MgBi2Te4 (C2/m)
functional: r2SCANh
calculated E_g^dir: 1.74 eV
mass per unit volume: 6.58 g/cc
energy relative to competing phases: 26 meV/atom

LiZnGa3As4 (I222)
functional: HSEsol
calculated E_g^dir: 1.23 eV
calculated SOC-corrected band gap: 1.13 eV
mass per unit volume: 5.23 g/cc
energy relative to competing phases: 53 meV/atom

Mg4CdO5 (R-3m)
functional: HSE06 hybrid DFT
calculated E_g^dir: 4.12 eV
mass per unit volume: 4.80 g/cc
energy relative to competing phases: 40 meV/atom

emplectite CuBiS2
functional: HSE06 hybrid DFT
calculated E_g^dir: 1.43 eV
calculated SOC-corrected band gap: 1.02 eV
expt.: band gap 1.65 eV (approximate value), band gap 1.65 eV

MgZn4O5 (P21)
functional: HSE06 hybrid DFT
calculated E_g^dir: 3.08 eV
expt.: Zn0.8Mg0.2O (alloy, Fm-3m): smallest direct gap 4.73 eV (film, abstract says band gap)

LaSF (lanthanum fluorosulfide) (P63/mmc)
functional: HSE06 hybrid DFT
calculated E_g^dir: 4.20 eV
expt.: LaSF (P4/nmm): band gap 2.71 eV (powder, diffuse reflectance)

moganite (silica)
functional: HSE06 hybrid DFT
calculated E_g^dir: 7.96 eV
expt.: SiO2 (P42/mnm): optical gap 8.75 eV (single crystal, 290 K, optical absorption threshold)

AlZn2PN4 (Pc)
functional: HSE06 hybrid DFT
calculated E_g^dir: 4.81 eV
mass per unit volume: 4.87 g/cc
energy relative to competing phases: -46 meV/atom

MgSi20As24 (C2/m)
functional: HSE06 hybrid DFT
calculated E_g^dir: 1.16 eV

Ba3Lu2O5Cl2 (I4/mmm)
functional: HSE06 hybrid DFT
calculated E_g^dir: 5.14 eV

Hf4La3RbSb2Te2O24 (P1)
functional: HSE06 hybrid DFT
calculated E_g^dir: 4.76 eV

BeCd3O4 (Pnma)
functional: HSE06 hybrid DFT
calculated E_g^dir: 1.83 eV

Bi7Ge6SbO24 (R3)
functional: HSE06 hybrid DFT
calculated E_g^dir: 4.78 eV
calculated SOC-corrected band gap: 4.29 eV
mass per unit volume: 6.69 g/cc
energy relative to competing phases: 1 meV/atom

SrNaTeF (P4/nmm)
functional: r2SCAN meta-GGA
calculated E_g^dir: 3.09 eV
calculated SOC-corrected band gap: 2.76 eV

Y2TlCl7 (P21/c)
functional: HSE06 hybrid DFT
calculated E_g^dir: 5.70 eV
calculated SOC-corrected band gap: 5.41 eV

CaBa2Te3 (P-3m1)
functional: HSE06 hybrid DFT
calculated E_g^dir: 2.83 eV
calculated SOC-corrected band gap: 1.90 eV

SrVSi2O6 (C2/c)
functional: r2SCAN+U
calculated E_g^dir: 2.63 eV

NiFeZr2Sb2 (I-42d)
functional: HSE06 hybrid DFT
calculated E_g^dir: 1.55 eV
calculated SOC-corrected band gap: 0.91 eV

orthorhombic germanium monosulfide (Pnma)
functional: HSE06+D3
calculated E_g^dir: 1.78 eV
calculated SOC-corrected band gap: 1.77 eV
mass per unit volume: 4.10 g/cc
energy relative to competing phases: -15 meV/atom
expt.: smallest direct gap 1.6 eV (single crystal, room-temperature absorption), band gap 1.65 eV, density 4.24 g/cm³ (orthorhombic, single crystal, calculated from X-ray cell)

Be2CdSe3 (Fdd2)
functional: HSE06 hybrid DFT
calculated E_g^dir: 3.38 eV

Sr2C3 (C2/m)
functional: HSE06 hybrid DFT
calculated E_g^dir: 1.71 eV
calculated SOC-corrected band gap: 1.61 eV

TaGd3O4N2 (Cmc21)
functional: HSE06 hybrid DFT
calculated E_g^dir: 4.24 eV
calculated SOC-corrected band gap: 4.18 eV
mass per unit volume: 8.39 g/cc
energy relative to competing phases: 78 meV/atom

CrAg3F6 (C2/c)
functional: HSE06 hybrid DFT
calculated E_g^dir: 3.08 eV

Al6Ca4S13 (I-43m)
functional: HSE06 hybrid DFT
calculated E_g^dir: 4.44 eV

MgLi2Cl4 (P4122)
functional: HSE06 hybrid DFT
calculated E_g^dir: 7.24 eV

Mo12CrFe7O48 (P1)
functional: r2SCAN+U
calculated E_g^dir: 2.25 eV

Ti3Zn4Ge3O16 (R32)
functional: HSE06 hybrid DFT
calculated E_g^dir: 4.77 eV
mass per unit volume: 5.08 g/cc
energy relative to competing phases: 28 meV/atom

Hg3SiS2F6 (P-3m1)
functional: HSE06+D3
calculated E_g^dir: 4.69 eV
calculated SOC-corrected band gap: 4.43 eV
mass per unit volume: 6.67 g/cc
energy relative to competing phases: 6 meV/atom
expt.: Hg3SiS2F6 (α, orthorhombic): density 6.57 g/cm³ (experimental density)

NaCaSb (P4/nmm)
functional: HSE06 hybrid DFT
calculated E_g^dir: 1.96 eV

Hf7Ca2O16 (P-31c)
functional: HSE06 hybrid DFT
calculated E_g^dir: 5.89 eV
calculated SOC-corrected band gap: 5.90 eV

P2O3 (P21)
functional: HSE06 hybrid DFT
calculated E_g^dir: 3.63 eV

ReK3O5 (P3121)
functional: HSE06 hybrid DFT
calculated E_g^dir: 4.44 eV
calculated SOC-corrected band gap: 4.34 eV
mass per unit volume: 4.00 g/cc
energy relative to competing phases: -83 meV/atom